Simulation summary

* wurtzite indium phosphide (space group P6₃mc): DFT-PBE lowest zone-center optical phonon frequency (negative if imaginary) 52.26 1/cm
* CaPd2P2 (space group I4/mmm): DFT-PBE cell parameter a 4.180 Å, cell length c 9.713 Å, crystallographic density D_x 6.161 g/cm^3, avg. NN distance r_NN 2.498 Å [experiment: a = 4.138 Å (powder X-ray diffraction)]